Computed values

## Ti2CN in P4/mmm
r2SCAN results
shear modulus G: 214 GPa
Young modulus: 513 GPa
measured: Ti2CN (alloy, Fm-3m): Young's modulus = 430 GPa (sound velocity)

## La3Cu28ZrO48 in Fmm2
r²SCAN+U results
shear modulus G: 95 GPa
Young modulus: 246 GPa

## hexagonal BN
r²SCAN+rVV10 results
shear modulus G: 100 GPa
Young modulus: 245 GPa
measured: Young's modulus = 33.9 GPa (hexagonal, ceramic, 296 K, hot-pressed, anisotropic, perpendicular direction); BN (zincblende, F-43m): shear modulus = 399 GPa (single crystal, Brillouin scattering)

## Fe3C-type Pt3Si
PBEsol results
shear modulus G: 51 GPa
Young modulus: 142 GPa

## famatinite (Cu3SbS4)
PBEsol results
shear modulus G: 28 GPa
Young modulus: 74 GPa

## YTi3N4 in Pm-3m
r²SCAN+rVV10 results
shear modulus G: 170 GPa
Young modulus: 416 GPa

## Sr4Hf3SnO12 in P-1
r2SCAN results
shear modulus G: 94 GPa
Young modulus: 237 GPa

## Zn5Te4Se in P3m1
r2SCAN results
shear modulus G: 25 GPa
Young modulus: 65 GPa